Simulation summary

According to r2SCAN, Pb2Sn2MgSe5 in R3m, rhombohedral (on the lattice of Pb2Sn2MgS5) has an electronic DOS in a window of about ±0.2 eV centered on the Fermi energy of 0.030 states/eV per atom.
According to PBEsol, BiInF6 in P3 (remark: doubtful: it relaxed to a cell whose proportions differ from the given one's by over 8%) has a direction-averaged hole mass m_h (harmonic mean) of 4.546 m₀ and an energy relative to the ordered R-3 structure of 2.217 meV atom⁻¹.
According to SOGGA, KV2Br6 in P-31m (spins ferromagnetic) has an electronic DOS in a window of about ±0.4 eV centered on the Fermi energy of 0.706 states/eV per atom, a spin polarisation of the electronic states near the Fermi level of 100 % and a highest spin moment of any atom of 2.287 μ_B.
At the HSE06+D3 level, TiS2Br2 in C2/m shows a computed band-gap energy of 2.01 eV.
According to PBEsol, CoNiCu3 in Imm2, orthorhombic (at 10 GPa) has a computed band-gap energy of 0.00 eV.
At the r2SCAN+rVV10 level, MgSn2Zn3O6 in P4mm, tetragonal shows a density of 5.090 g/cm^3, a mean distance to the closest neighbouring atom of 2.037 Å, a unit cell dimension a of 3.894 Å, a lattice constant c of 11.91 Å and a mean bond length between the Mg site and its 4 nearest neighbours of 1.962 Å.
According to BLYP, Au2InBi2 in P6_3/mmc, hexagonal (remark: doubtful: it includes the strain energy of another functional's geometry) has a ΔE_f of -0.01 eV atom⁻¹.
Experiment gives HgSe (F-43m) a volume of 28.15 Å³/atom (diffraction). At the rev-vdW-DF2 level, zinc blende HgSe in F-43m, cubic shows a mean atomic volume of 30.1 Å³ per atom.